When Fe₆PtNi in P4/mmm is calculated with r2SCAN, the calculated band gap is 0.0 eV. When SrNi₂ZrO₆ in P4/mmm (at 12 GPa) is calculated with WC, the calculated band gap is 0.0 eV. When NaBeAs in P6₃/mmc (started as P63mc) is calculated with HSE06@PBE, the calculated band gap is 2.0 eV. We ran PBEsol on SrAl2ZrO6 in I-42m (at 10 GPa) and found that its calculated band gap is 2.8 eV. We ran AM05 on C40 niobium disilicide in P6₄22 (+3% uniaxial strain along [1-100]) and found that its calculated band gap is 0.0 eV. When unstrained NbSi2 (P6222) is measured, the band gap is 0 eV (a metal, no gap). We ran PBE on Nb₃CrC₂ in Cm and found that its calculated band gap is 0.0 eV. When LaAg₂ in Imma (+2% biaxial strain in the (010) plane) is calculated with PBEsol, the calculated band gap is 0.0 eV. We ran vdW-DF-cx on D023 hafnium trialuminide (+1.5% biaxial strain in the (100) plane) and found that its calculated band gap is 0.0 eV. When unstrained HfAl3 (I4/mmm) is measured, the band gap is 0 eV (metallic, no gap). When a free-standing 2D crystal of zirconium(IV) selenide is calculated with HSE06, the calculated band gap is 1.0 eV. When Pb₃ZrTi₂O₉ in Pm is calculated with HSE03, the calculated band gap is 3.0 eV. We ran HSE06@PBE on wurtzite gallium mononitride (+3% biaxial strain in the (0001) plane, other dimensions held) and found that its calculated band gap is 2.4 eV. Experiment gives unstrained GaN (P63mc) a band gap of 3.36 eV (300 K, direct). When W₂TiMoSe₈ in Pmm2 (at 0.5 GPa) is calculated with GFN1-xTB (tight binding), the calculated band gap is 0.0 eV. We ran LDA on rutile NiF2 in P42/mnm (+3% biaxial strain in the (001) plane) (remark: doubtful) and found that its calculated band gap is 0.0 eV. Experimentally, unstrained NiF2 (P42/mnm) has a band gap of 9.0 eV. We ran r2SCAN on ZnGeN2 in Ima2 (remark: doubtful: the gap is so narrow that the bands may be crossed or inverted) and found that its calculated band gap is 0.1 eV. As measured, ZnGeN2 (Pna21) has a band gap of 3.4 eV (vapor-liquid-solid grown, photoluminescence). When Zn₂ZrTiO₆ in C2/m (+2% biaxial strain in the (001) plane) is calculated with r2SCAN, the calculated band gap is 2.7 eV. When Ru₄Ge₃Si in R3 (-2.25% biaxial strain in the (0001) plane) is calculated with HSE06@PBE (remark: doubtful: the k-points may have missed a band edge, or a crossing of bands), the calculated band gap is 0.3 eV. When ilmenite-type manganese metastannate (-0.75% biaxial strain in the (0001) plane) is calculated with LDA (remark: doubtful: the gap is so narrow that the bands may be crossed or inverted), the calculated band gap is 0.1 eV. We ran LDA on zinc-blende AlP in F-43m (-1% biaxial strain in the (110) plane) and found that its calculated band gap is 1.3 eV. In experiments on unstrained AlP (zincblende, F-43m), the band gap is 2.42 eV (300 K, indirect). When MgZnO₂ in R3̄m (-0.75% biaxial strain in the (0001) plane) is calculated with PBE, the calculated band gap is 2.5 eV. Experimentally, Mg0.5Zn0.5O (alloy) has a band gap of 4.5 eV (film). When Si7C9 in Pmm2 is calculated with r2SCAN+rVV10, the calculated band gap is 0.0 eV. When Ta₂Mo₄CN₅ in P3m1 (+1% biaxial strain in the (0001) plane) is calculated with PBE, the calculated band gap is 0.0 eV. When Ba₂LaSbO₆ in R3̄ is calculated with PBE0@PBE, the calculated band gap is 6.3 eV. When WMoO₆ in P4/nmm is calculated with HSE06@PBE, the calculated band gap is 1.8 eV. When Si₅CGe₄ in R3m (+1% uniaxial strain along [1-100]) is calculated with PBEsol, the calculated band gap is 0.0 eV. When RhCo in P3m1 (+1.2% biaxial strain in the (0001) plane) is calculated with PBE, the calculated band gap is 0.0 eV. When RuCo₃NiSi₁₀ in Imm2 (+1% biaxial strain in the (001) plane) is calculated with r2SCAN, the calculated band gap is 0.0 eV. When AuHO in Aem2 (-1.6% biaxial strain in the (100) plane) is calculated with PBE+D3, the calculated band gap is 0.2 eV. We ran LDA on AuAg3 in Cmmm (-1.5% uniaxial strain along [001]) and found that its calculated band gap is 0.0 eV. We ran PBE on GaAlSb₂ in R3m and found that its calculated band gap is 0.4 eV. When TiFe₅Co₆ in P2/m (+0.75% shear strain between [001] and [010]) is calculated with LDA, the calculated band gap is 0.0 eV. When MgZn₂Te₃ in P3m1 is calculated with r2SCAN, the calculated band gap is 1.8 eV. When PbTi₂HfS₆ in P4/mmm is calculated with LDA, the calculated band gap is 0.0 eV.